Calculated properties

* Al4C2Ge [R3m], at 8 GPa: DFT-LDA density of states within about 0.2 eV of the Fermi level 0.256 states/eV per atom
* h-BN-type MgO: DFT (PBE) theoretical smallest direct gap 3.282 eV [experiment: MgO (rock salt, Fm-3m): band gap = 7.83 eV]
* h-ScN [P63/mmc]: DFT-LDA volume 13 Å³ per atom [experiment: ScN (Fm-3m): volume = 10.94 Å³/atom (diffraction)]
* wurtzite AlAs [P63mc], -3% biaxial strain in the (10-10) plane: AM05 lowest optical phonon at the zone centre (negative if imaginary) 59.08 cm⁻¹
* Ni3Zn [Pm-3m]: DFT (PBEsol) elastic Debye temperature 431.8 K
* rutile ZnF2 [P42/mnm], [001] axis strained uniaxially by +3%: DFT (PBEsol) (remark: doubtful) hole mass (harmonic mean over directions) 3.796 m_e
* HfTi2Mo3N6 [P3m1]: PET-OMAD-S (machine-learned potential) lowest optical phonon at the zone centre (negative if imaginary) 83.07 cm⁻¹
* SnGe [C2/m], +2.25% biaxial strain in the (001) plane: optB86b-vdW volume 24 Å³ per atom